DFT results

[LDA] MgCdHgS₃ (Cm): hole mass (harmonic mean over directions) = 0.316 m_e
[rev-vdW-DF2] VNbMo₄ (P3̄m1) (remark: doubtful): density of states within about 0.2 eV of the Fermi level = 0.530 states/eV per atom
[PET-MAD-S 1.6 (machine-learned potential)] MgZnO₂ (R3m), -1% biaxial strain in the (0001) plane: volume = 11.7 Å³ per atom
[PBEsol] Hf₃VC₂N₂ (P4mm): formation energy = -1.22 eV per atom
[LDA] SrAg₂SnSi (I4mm): volume = 21.4 Å³ per atom
[rev-vdW-DF2] CrAs₂ (chromium diarsenide) (C2/m), +4.5% uniaxial strain along [001]: calculated band gap = 0.00 eV
[PBEsol] TiSn₅In₂O₂ (I4/mmm): volume = 22.3 Å³ per atom
[r2SCAN+SOC] InFeB₂O₆ (R3̄), -2% uniaxial strain along [11-20] (remark: not the ground state): largest spin moment on one atom = 4.189 μB, largest orbital moment on one atom, in size = 0.013 μB
[r2SCAN] FrCs₂I₃F₆ (C2/m): lowest optical phonon at the zone centre (negative if imaginary) = 12.95 cm⁻¹, mean electronic relative permittivity = 2.700, long-wavelength refractive index (mean over directions) = 1.643
[PBEsol] CoPdAgIn (Pmmm), on the lattice of PtPdAgIn (remark: without LO-TO splitting): highest zone-center phonon frequency = 182 cm⁻¹
[LDA] Li2CaPbBr6 (R3): mean electron effective mass = 0.92 electron masses
[CAM-B3LYP] AuTlBr₄ (C2/m), -2.25% biaxial strain in the (010) plane, other dimensions held: calculated smallest direct gap = 4.165 eV
[DD-RSH-CAM] CaSnWO6 (P312): calculated band gap = 5.45 eV
[TM] L12 TiNi₃: volume = 11.3 Å³ per atom [experimental value: TiNi3 (P63/mmc): volume = 11.67 Å³/atom (diffraction)]
[r2SCAN+SOC] Sr2PdPtGe6 (Amm2): calculated band gap = 0.00 eV
[SevenNet-0 (machine-learned potential)] Ca₃Al₃Si₂TaO₁₄ (P321): elastic constant C44 = 36.97 GPa, highest zone-centre vibration of the computed cell = 962.9 cm⁻¹, Poisson's ratio (Hill average) = 0.320, longitudinal speed of sound in a polycrystal = 6.318 km/s, transverse speed of sound in a polycrystal = 3.254 km/s, elastic Debye temperature = 469.8 K
[HSE06] Cd₂SeTe (P3m1): calculated smallest direct gap = 1.059 eV
[PBEsol+D3(BJ)] MgBeZnSe₃ (P3m1): formation energy = -0.78 eV per atom
[r2SCAN] Sc₂InAl₂N₅ (R3̄m), -3.6% biaxial strain in the (0001) plane (remark: without LO-TO splitting): highest zone-center phonon frequency = 785 cm⁻¹
[MGGAC] powellite (calcium molybdenum oxide), +1% biaxial strain in the (001) plane: calculated smallest direct gap = 3.974 eV [experimental value: unstrained CaMoO4 (I41/a): band gap = 4.76 eV (single crystal, optical absorption edge)]
[r2SCAN] Sr4GeSe5 (I4): formation energy = -1.90 eV per atom
[B1WC] Al₂ZnGeN₄ (I4̄): calculated band gap = 4.01 eV
[v2-sregTM] hexagonal La2O3 (P-3m1): calculated band gap = 3.78 eV [experimental value: band gap = 5.4 eV (single crystal, optical absorption edge)]
[PET-MAD-S 1.6+D3(BJ) (machine-learned potential)] Ra₂SrSeS₂ (C2/c): volume = 33.8 Å³ per atom
[DD-RSH-CAM] NaBO2 (Cmc21), +3% uniaxial strain along [010], other dimensions held: calculated smallest direct gap = 9.391 eV
[HSE06] wurtzite indium monoarsenide (P6₃mc), -3% biaxial strain in the (0001) plane: calculated smallest direct gap = 0.491 eV [experimental value: InAs (wurtzite, P63mc): band gap = 0.48 eV (nanostructure, 10 K, polarized photocurrent spectroscopy)]
[r2SCAN] half-Heusler NbIrGe (F-43m): lowest optical phonon at the zone centre (negative if imaginary) = 198.7 cm⁻¹
[PET-OMAD-S (machine-learned potential)] Al₂B₂P₃Sb (R3m) (remark: without LO-TO splitting): highest zone-center phonon frequency = 730 cm⁻¹
[r2SCAN] BaSrSe₂O₆ (R3̄): static dielectric constant = 10.5
[MACE-MPA-0 (machine-learned potential)] Mg₂Zn₂SeTe₃ (P4̄m2), on the lattice of Cd2Zn2SeTe3 (remark: without LO-TO splitting): highest zone-center phonon frequency = 268 cm⁻¹
[HSE06] Na2YBiTe3Se (Pm), -2% biaxial strain in the (010) plane: calculated band gap = 2.07 eV
[r2SCAN] CsNaMg₂As₂ (P4mm): hole mass (harmonic mean over directions) = 0.637 m_e